cubic perovskite ZrBaO3, (001) biaxial strain, ε = +1.5% by GW (G0W0 from PBEsol) => theoretical band gap 4.5 eV; vs experiment: unstrained ZrBaO3 (cubic perovskite, Pm-3m): band gap = 4.74 eV (UV-visible transmittance)
SnTiBa2O6 (P4/mmm, no. 123) by r²SCAN => theoretical band gap 2.6 eV
Hf2CaBaO6 (P4/mmm, no. 123) by MS2 => theoretical band gap 3.9 eV
Zn5CdSeTe5 (P3m1, no. 156) by HSE06@PBE => theoretical band gap 1.2 eV
Hf4ZrO10 (C2/m) by DFT-LDA => theoretical band gap 3.5 eV
Sn (Fm-3m, no. 225) by RPBE+SOC => theoretical band gap 0.0 eV; vs experiment: Sn (α, Fd-3m): band gap = 0.0 eV (0 K)
SnGe3Se2Te2 (C2/m, no. 12) by GGA-PBE (remark: doubtful: so small a gap may close between the k-points) => theoretical band gap 0.1 eV
Al3BN4 (Pm, no. 6) by GW (G0W0 from PBEsol) => theoretical band gap 5.8 eV
Hf2Ta3WC6 (C2), +1% uniaxial strain along [100] by GGA-PBE => theoretical band gap 0.0 eV
SiGeP2O (P21, no. 4) by HSE06@PBE => theoretical band gap 2.0 eV
ordered PtS1.5Se0.5 (P3m1, no. 156) by HSEsol => theoretical band gap 0.5 eV
ordered Sn1.5Ge1.5N4 (Imm2, no. 44) by HSEsol => theoretical band gap 1.6 eV
SnSi5C6 (P3m1, no. 156), (0001) biaxial strain, ε = -1.6% by PBE+D3 => theoretical band gap 0.6 eV
BCT-ZnO by HSE06@PBE => theoretical band gap 2.6 eV; vs experiment: ZnO (wurtzite, P63mc): band gap = 3.37 eV (bulk)
TlSe (I4/mcm, no. 140) by r²SCAN => theoretical band gap 0.0 eV; vs experiment: TlSe (tetragonal, I4/mcm): band gap = 0.75 eV
Zn2Pb3SeTe4 (C2/m, no. 12) by HSE03 => theoretical band gap 0.7 eV